DFT results

[MACE-MPA-0 (machine-learned potential)] ruthenium oxide (RuO2) (space group P4_2/mnm, no. 136) (remark: without LO-TO splitting): highest zone-center phonon frequency = 571 cm⁻¹ [experiment: highest zone-centre phonon 716 cm⁻¹ (rutile, single crystal, B2g, highest of Raman-active modes only, Raman scattering)]
[LDA] wurtzite CdS (space group P63mc), -0.75% uniaxial strain along [1-100] (remark: without LO-TO splitting): highest zone-center phonon frequency = 313 cm⁻¹ [experiment: CdS (F-43m): highest zone-centre phonon 246 cm⁻¹ (film, 4.1 nm, 100 K, in situ resonant Raman)]
[r2SCAN] NbNi3Si4 (space group R3, no. 146) (remark: without LO-TO splitting): highest zone-center phonon frequency = 425 cm⁻¹
[PBEsol] ordered Ge0.75Sn0.25C (space group Pm, no. 6) (remark: without LO-TO splitting): highest zone-center phonon frequency = 1113 cm⁻¹
[PBEsol] LaLuCu2O2Se2 (space group P4mm, no. 99), (100) biaxial strain, ε = +2% (remark: without LO-TO splitting): highest zone-center phonon frequency = 487 cm⁻¹
[r2SCAN] Ti5Ru (space group Cmmm, no. 65), under uniaxial strain of +3% in the [100] direction (remark: without LO-TO splitting): highest zone-center phonon frequency = 255 cm⁻¹
[MACE-MPA-0 (machine-learned potential)] indium monoantimonide (InSb) (space group I4/m, no. 87), at the lattice parameters of InBi (remark: without LO-TO splitting): highest zone-center phonon frequency = 100 cm⁻¹ [experiment: unstrained InSb (F-43m): highest zone-centre phonon 179.5 cm⁻¹ (300 K, THz-TDS and far-FTIR reflectivity)]
[PET-OMat-S (machine-learned potential)] Ta2TiNb3 (space group R-3m), on the lattice of Ta2Nb3V (remark: without LO-TO splitting): highest zone-center phonon frequency = 387 cm⁻¹
[PET-MAD-S 1.6 (machine-learned potential)] BeZn4S4Te (space group R3m, no. 160) (remark: without LO-TO splitting): highest zone-center phonon frequency = 610 cm⁻¹
[r2SCAN] ordered In0.6Al0.4P0.8Sb0.2 (space group R3m, no. 160) (remark: without LO-TO splitting): highest zone-center phonon frequency = 433 cm⁻¹
[HSE06] CdPbTeO6 (space group P312) (remark: without LO-TO splitting): highest zone-center phonon frequency = 695 cm⁻¹
[PET-MAD-S 1.6 (machine-learned potential)] NaBeAs (space group P-6m2, no. 187) (remark: without LO-TO splitting): highest zone-center phonon frequency = 580 cm⁻¹
[HSE06+D3(BJ)] La3N2 (space group R-3m, no. 166), at the lattice parameters of Y3N2 (remark: without LO-TO splitting): highest zone-center phonon frequency = 486 cm⁻¹
[HSE06] TiTaGaAl (space group Pmmm, no. 47) (remark: without LO-TO splitting): highest zone-center phonon frequency = 331 cm⁻¹
[r2SCAN] Al2AsSbO8 (space group Cmmm, no. 65) (remark: without LO-TO splitting): highest zone-center phonon frequency = 857 cm⁻¹
[r2SCAN] Au2Cu3AgIn2 (space group C222, no. 21) (remark: without LO-TO splitting): highest zone-center phonon frequency = 181 cm⁻¹
[HSE06] V3Cu2 (space group I4/mmm, no. 139), at a pressure of 3 GPa (remark: without LO-TO splitting): highest zone-center phonon frequency = 328 cm⁻¹
[PBEsol] LuAuO (space group P4/nmm) (remark: without LO-TO splitting): highest zone-center phonon frequency = 568 cm⁻¹
[LDA] BaCu2 (space group P6/mmm) (remark: without LO-TO splitting): highest zone-center phonon frequency = 174 cm⁻¹
[SevenNet-0 (machine-learned potential)] Zn6Se5O (space group Pm) (remark: without LO-TO splitting): highest zone-center phonon frequency = 396 cm⁻¹
[PBEsol] ScAlPAs (space group R3m, no. 160) (remark: without LO-TO splitting): highest zone-center phonon frequency = 415 cm⁻¹
[r2SCAN] MgZn2SeTe2 (space group Imm2, no. 44) (remark: without LO-TO splitting): highest zone-center phonon frequency = 272 cm⁻¹
[r2SCAN] GaAlInB2N5 (space group Cm, no. 8), under biaxial strain of -2.4% in the (001) plane, other dimensions fixed (remark: without LO-TO splitting): highest zone-center phonon frequency = 1059 cm⁻¹
[r2SCAN+D3(BJ)-ATM] RbAgTiF6 (space group P312, no. 149) (remark: without LO-TO splitting): highest zone-center phonon frequency = 593 cm⁻¹
[PBEsol] TiCuAl (space group Immm, no. 71) (remark: without LO-TO splitting): highest zone-center phonon frequency = 383 cm⁻¹
[r2SCAN] HfNbSi2CGe3 (space group Cm) (remark: without LO-TO splitting): highest zone-center phonon frequency = 635 cm⁻¹
[PBEsol] CaTiPt2Sn (space group I-4m2) (remark: without LO-TO splitting): highest zone-center phonon frequency = 243 cm⁻¹
[PET-OMat-S (machine-learned potential)] ZrSi2-type hafnium disilicide, (010) biaxial strain, ε = +0.5% (remark: without LO-TO splitting): highest zone-center phonon frequency = 414 cm⁻¹
[r2SCAN] ordered LaW2Si0.5Ge1.5C (space group I4mm, no. 107), under uniaxial strain of +0.8% in the [110] direction (remark: without LO-TO splitting): highest zone-center phonon frequency = 733 cm⁻¹
[r2SCAN+rVV10] BaSr2I6 (space group R-3m) (remark: without LO-TO splitting): highest zone-center phonon frequency = 147 cm⁻¹
[SOGGA11] BaMgIn2 (space group Fm-3m) (remark: without LO-TO splitting): highest zone-center phonon frequency = 120 cm⁻¹
[r2SCAN] Ba2RhPd (space group R3m, no. 160), under uniaxial strain of +0.75% in the [1-100] direction (remark: without LO-TO splitting): highest zone-center phonon frequency = 206 cm⁻¹